crystal  space group  system  lab value  theory  remark  result
rock-salt ZrN  Fm-3m  -  bulk modulus 216 GPa (single crystal, from measured single-crystal elastic constants)  DFT-PBEsol  doubtful  bulk modulus 270 GPa
corundum O3V2  -  -  ordered moment 1.2 μB (for V)  DFT-PBEsol  -  largest spin moment on one atom 1.013 μB
Sb2SeTe2  -  free-standing 2D crystal, +1% uniaxial strain along the shortest lattice vector, other dimensions fixed  -  DFT-PBEsol  doubtful  ionization potential 5.49 eV
CoCu3Ni2P3  No. 38  -  -  vdW-DF-C09  -  volume 11.6 Å³ per atom
2H-GeSi  -  -  -  HSE06@PBE  -  theoretical smallest direct gap 0.967 eV
GaO6Sc3  No. 146  at 5 GPa  -  PBE0  -  theoretical band gap 6.81 eV
CaCl4Zn  -  free-standing 2D crystal, in-plane εxx = εyy = +1.5%  -  DFT-PBE  -  energy relative to the unstrained cell 1.760 meV/atom; mean in-plane stress, positive in tension 0.562 N/m
A15 GaNb3  -  -  -  DFT-PBE  -  density of states within about 0.2 eV of the Fermi level 1.533 states/eV per atom